With MACE-MPA-0 (machine-learned potential), we obtain for the (10-10) face of H4NF [P63mc, hexagonal] (3.8 Å film) a γ_surf of 0.3 J/m^2.
Calculations on a (001) thin film of NiSi (nickel monosilicide) (about 11 Å thick, with Pt for the outermost Ni) with GGA-PBEsol yield a mean nearest-neighbour distance of 2.279 Å, an out-of-plane distance between the outermost atoms of 10.23 Å and a nearest-neighbor distance between a substituted site and the rest of the film of 2.386 Å.
With r²SCAN+rVV10, we obtain for V_{B}× (site 1 of 3) in ω-tungsten diboride (48-atom cell) a density of states within about 0.4 eV of the Fermi energy of 0.286 states/eV per atom.
Calculations on hexagonal tungsten bronze-type aluminium fluoride with HSE06@PBE yield a theoretical width of the largest electronic gap close to EF of 9.997 eV and a theoretical energy of the lowest unoccupied state relative to the highest occupied state of 9.997 eV. As measured, AlF3 (R-3c) has a band gap of 11.0 eV (approximate value).
With LDA, we obtain for the (11-20) face of AlGaSb2 [R3m, rhombohedral] (6.5 Å film) a work function Φ of 4.9 eV.
Calculations on the (110) face of Mo2Ta2HfC5 [C2/m, monoclinic] (5.9 Å film) with GGA-PBE yield a density of states within about 0.2 eV of the Fermi energy of 0.436 states/eV per atom.
Calculations on In4B2As5P [P1, triclinic] with PET-OMAD-S (machine-learned potential) yield an enthalpy of formation of 0.0 eV per atom.
With PBEsol+D3(BJ), we obtain for a neutral Ga vacancy (3-fold site) in Ga2CS [R3m] (28-atom cell, from the pure elements) (remark: doubtful: it includes the strain energy of another functional's geometry) an E_f of 5.2 eV.
Calculations on the (010) face of WP2 (tungsten diphosphide) [Cmc21, orthorhombic] (22.3 Å film) with SevenNet-l3i5 (machine-learned potential) yield a γ_surf of 0.8 J/m^2.
With GGA-PBE, we obtain for InMnNi2 [Fm-3m, cubic] a density of states within about 0.2 eV of the Fermi energy of 0.691 states/eV per atom, a mean carrier speed at the Fermi energy of 4.627 10⁵ m/s, a spin polarization near the Fermi level of -34.60 % and a maximum local spin moment of 3.465 μB. Experiment gives it an ordered moment of 3.7 μB (for Mn, 15 K, XMCD).
Calculations on SnPbSTe [R3m, rhombohedral] with r²SCAN+rVV10 (remark: doubtful: the gap is so narrow that the bands may be inverted) yield a directionally averaged hole effective mass (harmonic mean) of 0.080 m_e.
With SevenNet-l3i5 (machine-learned potential), we obtain for the (001) surface of ZnTi4As4Se [I4/mmm] (10.1 Å film) a γ_surf of 0.4 J/m^2.